First-principles data

| compound | symmetry | case | expt. | functional | remark | result |
|---|---|---|---|---|---|---|
| CsPdO6Cl | P312 | - | - | DFT (PBEsol) | - | V/N 15.2 Å3/atom |
| MnRh₂Pt₆ | C2/m | - | - | DFT (PBEsol) | not the ground state | density of states within about 0.2 eV of the Fermi energy 1.367 states/eV per atom; spin polarization around the Fermi energy 27.36 %; largest atomic spin magnetic moment 3.434 Bohr magnetons |
| vanadium(IV) oxide | Fm3̄m | - | - | LDA+U | - | density of states within about 0.2 eV of the Fermi energy 0.603 states/eV per atom; mean Fermi speed 1.943 10⁵ m/s; spin polarization around the Fermi energy 91.78 %; largest atomic spin magnetic moment 1.260 Bohr magnetons |
| Rh₃Pt₄ | Immm | - | - | DFT (PBEsol) | - | V/N 14.4 Å3/atom |
| carbon | Fd3̄m | - | volume = 5.67 Å³/atom (diffraction) | LCBOP (force field) | - | V/N 5.7 Å3/atom |
| YRh₂P₂ | P4/nmm | - | - | DFT (PBEsol) | - | density of states within about 0.2 eV of the Fermi energy 0.484 states/eV per atom |
| Mo₄Ru₆CoNi | Cm | +1.5% uniaxial strain parallel to [001] | - | PET-OMAD-S (machine-learned potential) | - | V/N 13.6 Å3/atom |
| ScAlPAs | I4₁md | - | - | r2SCAN meta-GGA | - | unit-cell edge length a 5.362 angstrom; lattice constant c 10.38 angstrom; ρ 3.957 g/cm3; nearest-neighbor distance averaged over all atoms 2.507 angstrom |